First-principles data

According to DFT (r2SCAN), NiGe [C2/m] has a plasma frequency of 4.71 eV, a rms Fermi velocity of 5.70 ×10⁵ m/s, a resistivity times mean free path of 13.7 ×10⁻¹⁶ Ω m², a lowest plasma frequency of 3.33 eV, a highest plasma frequency of 6.33 eV and a resistivity times mean free path along best axis of 8.44 ×10⁻¹⁶ Ω m².
According to DFT (r2SCAN), NaBaP3O6N3H3 [C2/m] has an electron mass (normal to the bc plane) of 0.49 m_e, an electron mass (along c) of 0.52 m_e and an electron mass (along b) of 0.54 m_e.
At the DFT (r2SCAN) level, Zr2PtIn [P4/mmm] shows a permittivity at 633 nm (ε1) of 1.3 and a permittivity at 633 nm (ε2) of 15.
At the r2SCAN+rVV10 level, Sr2PdSb [P21/m] shows a quadrupole coupling size (Sb) of 97.2 MHz and a highest NQR line (Sb) of 29.1 MHz.
At the r2SCAN+rVV10 level, C10H10Br6N2O2U [P-1] shows a volume of 15.5 Å³/atom. In the lab, C10H10Br6N2O2U (P-1) shows a volume of 16.34 Å³/atom (293 K, diffraction).
According to hybrid DFT (HSE06), BiSc3S6 [P21/m] has a theoretical band gap of 2.43 eV.
According to DFT (r2SCAN), TlBaVO4 [Pnma] has a gap slope with pressure of -31.8 meV/GPa, a theoretical gap slope with log volume of 1.69 eV, a theoretical least direct gap slope with log volume of 1.84 eV and a hydrostatic bulk modulus of 53.2 GPa.
At the DFT (r2SCAN) level, La2Pd4CuSn3 [P-4m2] shows a quadrupole coupling size (Cu) of 20.2 MHz and a highest NQR line (Cu) of 10.1 MHz.
According to DFT (r2SCAN), NbNiPd [Cmcm] has a mean interband ε2 from 800 to 2500 nm of 38.
At the DFT (r2SCAN) level, Ca4ScZn5 [P4/mmm] (remark: metallic, and in good metals electrons carry most of the heat) shows a bulk over shear modulus of 1.52, a longitudinal sound speed of 4.57 km/s, a transverse sound speed of 2.71 km/s, a mean sound speed of 3.00 km/s, a Debye temperature of 314 K and a minimum lattice thermal conductivity of 0.69 W/(m K).
According to DFT (r2SCAN), LaRuGa6 [P4/mmm] has a plasma frequency of 4.89 eV, a rms Fermi velocity of 6.50 ×10⁵ m/s, a resistivity times mean free path of 14.2 ×10⁻¹⁶ Ω m², a lowest plasma frequency of 4.32 eV, a highest plasma frequency of 5.15 eV and a resistivity times mean free path along best axis of 13.1 ×10⁻¹⁶ Ω m².
According to DFT (r2SCAN), ScPdZn2 [Cmcm] has a nearest neighbours (Zn–Zn) of 2.53 Å, a nearest neighbours (Pd–Zn) of 2.55 Å and a nearest neighbours (Sc–Pd) of 2.67 Å.